Computed values

BN (P-6m2), biaxial ε∥ = +1%, (0001) plane
functional: r²SCAN+rVV10
mean atomic volume: 8.9 Å³/atom
measured: unstrained BN (F-43m): volume 5.91 Å³/atom (diffraction)

wurtzite GaP, P = 2 GPa
functional: DFT (PBEsol)
mean atomic volume: 19.7 Å³/atom
measured: GaP (F-43m) at ambient pressure: volume 20.24 Å³/atom (diffraction)

RbLuTi2O6 (Amm2)
functional: DFT (PBE)
mean atomic volume: 12.5 Å³/atom

Sn2HfGeSi2N8 (Cm), +1.6% uniaxial strain along [001]
functional: DFT (PBEsol)
mean atomic volume: 11.2 Å³/atom

Be3HgS4 (Pm), P = 4.5 GPa
functional: DFT (PBEsol)
mean atomic volume: 15.8 Å³/atom

InGe (I-4m2)
functional: DFT (PBEsol)
mean atomic volume: 22.1 Å³/atom

HfS4Zr (R-3m)
functional: DFT (PBEsol)
mean atomic volume: 18.3 Å³/atom

VPt3 (Pm-3m)
functional: MACE-MPA-0 (machine-learned potential)
mean atomic volume: 15.1 Å³/atom
measured: volume 14.49 Å³/atom (diffraction)

Pb2SSe (P3m1)
functional: TPSS
mean atomic volume: 34.7 Å³/atom

Mn3NRh (Pm-3m), biaxial ε∥ = +3.6%, (001) plane
functional: SevenNet-0 (machine-learned potential)
mean atomic volume: 12.3 Å³/atom

Au2Hf2N3PRb2 (Fmm2)
functional: DFT (PBEsol)
mean atomic volume: 24.7 Å³/atom

C6Cs2LiMnN6 (Fm-3m), uniaxial [110] strain of -1%
functional: SevenNet-0 (machine-learned potential)
mean atomic volume: 19.5 Å³/atom
measured: unstrained C6Cs2LiMnN6 (Fm-3m): volume 18.96 Å³/atom (diffraction)